Calculated properties

Formula & Space group & Case & Theory & Remark & Result & experiment \\
\hline
bcc vanadium metal & - & +1.5% uniaxial deformation along [001], cell otherwise fixed & DFT (PBEsol) & doubtful & electrical resistivity at 300 K 25.2 uOhm cm & unstrained V (Im-3m): resistivity 20 μΩ cm (293 K) \\
LiBSnO$_4$ & I$\bar{4}$ & - & DFT (PBEsol) & - & calculated minimum direct band gap 3.090 eV & - \\
ScRh & R$\bar{3}$m & - & PET-OMAD-S (machine-learned potential) & - & longitudinal wave velocity of the polycrystalline aggregate 5.207 km s⁻¹; transverse elastic wave velocity in the polycrystal 2.571 km s⁻¹; Debye temperature from elastic constants 340.1 K & ScRh (CsCl type, Pm-3m): Debye temperature 409 K (calorimetric, extrapolated to 0 K) \\
sulvanite copper niobium selenide & P$\bar{4}$3m & - & DFT (PBE) & - & mean atomic volume 23.4 Å3/atom & - \\
antifluorite dipotassium selenide & - & - & DFT (PBEsol) & doubtful & hole effective mass m$_h$* harmonically averaged over directions 8.423 m₀ & - \\
Rb (elemental rubidium) & Im$\bar{3}$m & (001) biaxial strain, ε = +0.8% & DFT (PBEsol) & doubtful: the k-mesh, or the interpolation on it, may be too coarse & basal-plane resistivity due to electron-phonon scattering at 300 K 13.63 uOhm cm; c-axis electron-phonon resistivity at 300 K 14.50 uOhm cm; electron-phonon coupling parameter 0.167; average distance an electron travels between collisions at 300 K 18.83 nm & unstrained Rb (Im-3m): resistivity 12.8 μΩ cm (293 K); unstrained Rb (bcc, Im-3m): resistivity 12.5 μΩ cm (293.15 K) \\
rock-salt CaO & Fm-3m & at 5 GPa & PET-MAD-S 1.6 (machine-learned potential) & - & mean atomic volume 13.2 Å3/atom & CaO (Fm-3m) at ambient pressure: volume 13.95 Å³/atom (298 K, diffraction) \\
KYS2 & R-3m & - & DFT (LDA) & - & G$_{Hill}$ 33.23 GPa; Young's modulus (Voigt–Reuss–Hill average) 82.37 GPa; single-crystal elastic constant C11 105.5 GPa; single-crystal elastic constant C12 28.52 GPa; single-crystal elastic constant C13 30.78 GPa & - \\